HfZrTiN3 (P-3m1), P-3m1 order with 33% unlike pairs by MACE-MPA-0 (machine-learned potential) => V/N 11 Å3/atom
3R-CaSi2 (R-3m) by r2SCAN meta-GGA => V/N 22 Å3/atom; vs experiment: CaSi2 (P-3m1): volume = 22.25 Å³/atom (diffraction)
BaPb3 (Pm-3m) by r2SCAN meta-GGA => V/N 33 Å3/atom
Ta2WC3 (P-3m1) by GGA-PBEsol => V/N 11 Å3/atom
SbNbO4 (Pna21), -0.5% biaxial strain in the (001) plane by MACE-MPA-0 (machine-learned potential) => V/N 14 Å3/atom; vs experiment: unstrained SbNbO4 (Pna21): volume = 13.47 Å³/atom (diffraction)
cubic ZrO2, at 2 GPa by GGA-PBE => V/N 11 Å3/atom; vs experiment: ZrO2 (Fm-3m) at ambient pressure: volume = 11.34 Å³/atom (diffraction)
ZrGeHf2O8 (P3), at 8 GPa by r2SCAN meta-GGA => V/N 19 Å3/atom
Al2B4N3As3 (Amm2) by DFT-LDA => V/N 14 Å3/atom
ScCo3B2 (P6/mmm) by MACE-MPA-0 (machine-learned potential) => V/N 10 Å3/atom; vs experiment: volume = 10.27 Å³/atom (diffraction)
ZnCdSn2O4 (Amm2) by MACE-MPA-0 (machine-learned potential) => V/N 17 Å3/atom
Y2BiO2 (I4/mmm) by GGA-PBE => V/N 21 Å3/atom
Pd3Ni4Ge4Si (I4mm), +1% biaxial strain in the (001) plane by r2SCAN meta-GGA => V/N 14 Å3/atom